First-principles data

Mg2ZrO4 (Imma, no. 74) was studied in r2SCAN, where its calculated max. energy gap near E_F equals 4.435 eV and its calculated ε(lowest unoccupied) − ε(highest occupied) equals 4.435 eV.
Within revTPSS, a P_{As} center (site 2 of 2) in NaLiFe2As2 (P4mm, no. 99) (1/8 substitution) (remark: doubtful: it includes the strain energy of another functional's geometry) is found to have a ΔE_sub of -0.6 eV.
Ge3C (P3m1) was studied in LDA, where its enthalpy of formation equals 0.6 eV atom⁻¹.
Within WC, Cs4PF(1 0 0) (Pmn21, no. 31) (5.7-Å-thick slab) (remark: doubtful: so small a gap may close between the k-points) is found to have a calculated band-gap energy of 0.1 eV.
Within PBE, WCrAl10 (P312, no. 149) is found to have an a-axis lattice constant of 4.875 Å and a c of 8.816 Å.
A neutral Se_{Te} center (site 3 of 4) in Ga4Te2SeS (P3m1, no. 156) (48-atom simulation cell, with respect to the elemental phases) was studied in PBE+D4 (remark: doubtful: it includes the strain energy of another functional's geometry), where its formation energy equals -0.6 eV.
C substituting for N (site 2 of 2) in β-Ge3N4 (P63/m) (1 in 16) was studied in PBEsol, where its a-axis lattice constant equals 8.071 Å, its c equals 3.100 Å, its average bond length at the dopant site (3 nearest neighbors) equals 1.891 Å and its atomic volume change ΔΩ/Ω_0 equals 1.089 %.
Within PBE, ordered Si1.5Ge1.5N4 (C2, no. 5) (remark: doubtful: it includes the strain energy of another functional's geometry) is found to have an enthalpy of formation of -0.4 eV atom⁻¹.
Within WC, a film with its surfaces parallel to the (010) planes of YScInN3 (about 7 Å thick, orientation given in the ordered crystal's axes, with aluminum in place of the outermost yttrium) is found to have an ionisation energy of 4.7 eV.
MgCdZn2O4 (Pm, no. 6) was studied in PBE, where its hole conductivity effective mass (directional harmonic mean) equals 0.525 m_e, its shear modulus (VRH average) equals 34.16 GPa, its Hill Young's modulus E_H equals 93.15 GPa, its largest normal-mode wavenumber at the simulation cell's Brillouin-zone center equals 525.5 cm-1 and its excess enthalpy over a mechanical mixture of Pmc21 MgZnO2 and Pmc21 CdZnO2 equals 19.42 meV per atom.
A 2D slab of ZrTiSeO5 was studied in LDA (remark: doubtful), where its electron affinity χ equals 6.2 eV.
A 2D slab of GaS (R-3m, no. 166) (number of layers: 2) was studied in HSE06@PBE, where its calculated band-gap energy equals 2.8 eV. Experimentally, GaS (3-layer polytype, R-3m) has a band gap of 2.55 eV (film, room-temperature photoluminescence).
A film with its surfaces parallel to the (101) planes of LiMgN (thickness of about 12 Å, with substitution of the outermost Li by Ag) was studied in HSE06, where its ionisation energy equals 3.7 eV.
Within PET-OMat-S (machine-learned potential), Y2Sc5N7 (R-3m, no. 166) is found to have an elastic stiffness c44 of 134.1 GPa and a Poisson's ratio (Hill) of 0.197.
A neutral Si_{i} center in ordered Ge0.25Si0.75O2 (C2, no. 5) (24-atom simulation cell, with respect to the elemental phases) was studied in PBEsol, where its formation energy equals 1.8 eV.
Within PET-OMat-S+D3(BJ) (machine-learned potential), Hg3SeTe2 (I-4m2, no. 119) is found to have an average volume per atom of 33 Å3/atom.